Calculated properties

Q: What does r2SCAN shifted to the HSE06 gap give for Na3LiPu3S8 (R-3m)?
A: The calculated absorption onset energy minus bandgap is 0.13 eV, the energy at which direct absorption first reaches 10 per micrometre is 1.83 eV, the α<sub>dir</sub>(589 nm) is 18 per μm and the ideal solar cell efficiency for a 0.5 μm thick absorber with direct absorption only is 28.3 %.

Experiment gives CoC2O4·2H2O (C2/c) a volume of 9.56 Å³/atom (298 K, diffraction).
Task: estimate the r2SCAN+U+rVV10 result for CoC<sub>2</sub>O<sub>4</sub>·2H<sub>2</sub>O (C2/c).
Answer: volume per atom 8.9 Å3/atom

Q: What does r2SCAN+U give for BiCuIrO<sub>5</sub> (P-1)?
A: The Ir–O nearest-neighbor distance is 1.90 Å, the Cu–O nearest-neighbor distance is 1.93 Å and the Bi–O nearest-neighbor distance is 2.26 Å.

Q: What does r2SCAN give for La3Co7B2 (C2/m)?
A: The second-order elastic constant C<sub>11</sub> is 140 GPa, the second-order elastic constant C<sub>12</sub> is 71.2 GPa, the second-order elastic constant C<sub>13</sub> is 59.4 GPa, the second-order elastic constant C<sub>22</sub> is 200 GPa, the second-order elastic constant C<sub>23</sub> is 85.4 GPa and the second-order elastic constant C<sub>33</sub> is 197 GPa.

Task: estimate the r2SCAN result for SmFeSb<sub>3</sub> (Pbcm).
Answer: number of electrons in occupied 5p states per Sb atom 3.5 and centre of gravity of the occupied Sb 5p states with respect to the Fermi energy -3.07 eV

Task: estimate the r2SCAN result for VFe2Zn (P4/mmm).
Answer: average interband contribution to Im(ε) in the 800–2500 nm range 36

Task: estimate the r2SCAN + SOC result for AcPdTaO6 (P-31c).
Answer: VB spin splitting 0.00 meV, coefficient α of the SOC-induced valence-band spin splitting 0.00 eV Å, spin-orbit-induced spin splitting in the conduction band 0.00 meV and SOC-induced spin-splitting parameter α (conduction band) 0.00 eV Å

Task: estimate the r2SCAN+U result for Nd<sub>5</sub>Co<sub>2</sub>O<sub>12</sub> (P1).
Answer: E<sub>form</sub> -2.77 eV per atom

Q: What does r2SCAN give for Fe<sub>2</sub>Sb<sub>3</sub> (R-3c)?
A: The NN Fe–Fe separation is 2.49 Å and the Fe–Sb nearest-neighbor distance is 2.62 Å.

Task: estimate the r2SCAN+rVV10 result for AgRuBrCl<sub>6</sub> (P1).
Answer: electron effective mass m<sub>n</sub>* (density of states) 1.8 m_0, conduction-band effective DOS at 300 K 6.3e+19 cm^-3, gap to the next-higher conduction band in the same spin channel 0.15 eV, absolute energy difference between the majority- and minority-spin conduction band edges 1.47 eV, effective mass of holes 6.2 m_0 and valence-band density-of-states effective mass 7.2 m_0

Task: estimate the r2SCAN result for MgHfO<sub>3</sub> (Cmcm).
Answer: r2SCAN band gap before spin-orbit correction 3.73 eV

Q: What does r2SCAN give for Rb<sub>2</sub>AuPuO<sub>6</sub> (I4/mmm)?
A: The net spin moment is 0.00 Bohr magnetons per atom.

Task: estimate the r2SCAN result for LaCo<sub>2</sub>Zn (Pmma).
Answer: magnetization 0.49 T and spin polarization P at the Fermi energy 7 %

Q: What does r2SCAN give for KRhF<sub>4</sub> (C2/c)?
A: The average Bader volume of K is 19.5 Å3, the average Bader volume of Rh is 12.1 Å3 and the average Bader volume of F is 13.4 Å3.

Task: estimate the r2SCAN result for ZrTiSnC (P6<sub>3</sub>mc).
Answer: L* value 75, a* 1, yellowness (b*) -1 and C* 2

Task: estimate the r2SCAN result for Sc4Rh2ZnGa (R-3m).
Answer: V<sub>zz</sub> at the Rh nucleus -0.18 ×10²¹ V/m², Rh quadrupolar asymmetry parameter η<sub>Q</sub> 0.00, V<sub>zz</sub> at the Zn nucleus -0.11 ×10²¹ V/m², Zn quadrupolar asymmetry parameter η<sub>Q</sub> 0.00, Zn quadrupolar coupling magnitude 0.325 MHz and highest ν<sub>NQR</sub>(Zn) 0.097 MHz